Computed values

PBE+D3 predicts that Hg2Ga2Se3Te (P3m1) has a calculated bandgap energy of 0.00 eV.

DFT (PBEsol) gives hexagonal BaTiS3 (P6_3/mmc) a ΔEf of -1.74 eV per atom.

DFT (PBEsol) predicts that tetragonal FePt2Ni5 (P4/mmm) (+0.75% biaxial strain parallel to (001)) has a volume per atom of 11.8 Å^3/atom.

r2SCAN meta-GGA predicts that La2LuAlO6 (C2/m) (+1.6% uniaxial strain along [001]) has a direction-averaged hole mass mh (harmonic mean) of 1.346 m_0, a total energy per atom referenced to zero strain of 2.597 meV/atom and a uniaxial stress (tension positive) of 4.267 GPa.

B3PW91 gives BiSbS3 (R3m) a calculated minimum direct band gap of 1.204 eV.

In experiments on unstrained CsPbBr3 (Pnma), the volume is 39.83 Å³/atom (diffraction). DFT (PBE) gives orthorhombic CsPbBr3 (Pnma) (+2.4% biaxial strain parallel to (001)) a volume per atom of 41.5 Å^3/atom.

DFT (PBEsol) gives TiMo3S8 (P-6m2) (-3% biaxial strain in the (0001) plane) (remark: doubtful: the average over energy may be far from the value at the Fermi level itself, and can even change the other way) an electronic density of states near the Fermi level (within about 0.4 eV) of 0.144 states/eV per atom.

DFT (PBE) predicts that trigonal ordered Mg0.5Zn0.5Se (P3m1) has a lowest optical phonon frequency at Γ (imaginary shown as negative) of 51.75 cm-1 and an average high-frequency dielectric constant of 5.867.

DFT-LDA predicts that a sheet of NbRhS4 has an electron affinity χ of 5.78 eV.

DFT (PBE) gives orthorhombic Si4C3Ge (Amm2) a volume per atom of 12.8 Å^3/atom.

HSEsol gives monoclinic LiNiP2O7 (C2) (+1.6% biaxial strain parallel to (100)) a calculated bandgap energy of 1.23 eV.

DFT (PBEsol) predicts that Cs4Ge3S3 (Fmm2) (on the lattice of Cs4Si3S3) (remark: doubtful) has an electronic density of states near the Fermi level (within about 0.2 eV) of 0.268 states/eV per atom.